We ran PBEsol on HgPbF4 [P4/mmm] (remark: doubtful: the cell and its end members may not have kept one structure) and found that its energy of mixing from PbF2 and HgF2 in the Fm-3m structure is -6.804 meV/atom.
We ran PBEsol on Cu2O [Pn-3m] (+1.5% biaxial strain in the (001) plane) and found that its energy relative to the unstrained cell is 0.722 meV/atom and its mean in-plane stress, positive in tension is 0.650 GPa.
We ran PBEsol on TiAl3-type NbGa3 and found that its density of states within about 0.2 eV of the Fermi level is 0.160 states/eV per atom, its mean Fermi velocity is 3.505 10⁵ m/s, its Drude plasma energy (mean over directions) is 2.308 eV, its Drude plasma energy (in the basal plane) is 2.223 eV, its Drude plasma energy (along c) is 2.468 eV and its resistivity times mean free path, ρλ (mean over directions) is 44.62 10⁻¹⁶ Ω m².
We ran WC on Nb2CSn MAX phase and found that its density of states within about 0.2 eV of the Fermi level is 0.438 states/eV per atom.
When CaZn5 [P6/mmm] is calculated with PET-OMAD-S (machine-learned potential), the volume is 16.7 Å³/atom.
We ran PBE on AgPt [P-3m1] and found that its volume is 16.5 Å³/atom.
We ran r2SCAN on ZrRuPtSi2 [I-4m2] and found that its elastic constant C33 is 367.9 GPa, its elastic constant C44 is 82.82 GPa, its Drude plasma energy (mean over directions) is 4.960 eV, its Drude plasma energy (in the basal plane) is 4.328 eV, its Drude plasma energy (along c) is 6.028 eV and its resistivity times mean free path, ρλ (mean over directions) is 13.40 10⁻¹⁶ Ω m².
We ran PBE0@PBE on MgAl2O4 spinel [Fd-3m] (-4.5% biaxial strain in the (001) plane) and found that its calculated smallest direct gap is 8.178 eV.
We ran PBEsol on wurtzite beryllium monoxide [P63mc] (ε_biax = -1.5% in the (0001) plane) and found that its strain normal to the (0001) plane is 0.569 %.
When cubic trivanadium silicide is calculated with PBEsol (remark: doubtful), the shear modulus (Hill average) is 41.97 GPa, the Young's modulus (Hill average) is 118.0 GPa, the Poisson's ratio (Hill average) is 0.406, the longitudinal speed of sound in a polycrystal is 6.659 km/s, the transverse speed of sound in a polycrystal is 2.651 km/s and the elastic Debye temperature is 384.5 K. As measured, it has a Young's modulus of 213 GPa (ultrasonic), a Poisson's ratio of 0.298, a longitudinal speed of sound of 7.116 km/s (ultrasonic), a transverse speed of sound of 3.82 km/s (by ultrasound) and a Debye temperature of 501 K (calorimetric).
We ran LDA on Sr2Pb [Pnma] and found that its calculated band gap is 0.00 eV.
We ran PET-OMat-S (machine-learned potential) on CoAuAl2 [Fm-3m] and found that its formation energy is -0.33 eV/atom.
When hcp scandium [P63/mmc] (at a pressure of 3 GPa) is calculated with r2SCAN, the resistivity at 300 K is 54.9 μΩ cm. Experiment gives Sc (P63/mmc) at ambient pressure a resistivity of 56.5 μΩ cm.
We ran GFN1-xTB (tight binding) on GaAlP2 [P-4m2] (ε_biax = +1.2% in the (110) plane) and found that its volume is 22.2 Å³/atom.
We ran PET-MAD-S 1.6 (machine-learned potential) on HfZrN2 [P-6m2] and found that its volume is 11.8 Å³/atom.
When HgZnTe2 [P3m1] is calculated with PBEsol, the elastic constant C44 is 14.73 GPa, the Poisson's ratio (Hill average) is 0.329, the longitudinal speed of sound in a polycrystal is 3.115 km/s, the transverse speed of sound in a polycrystal is 1.571 km/s and the elastic Debye temperature is 166.6 K.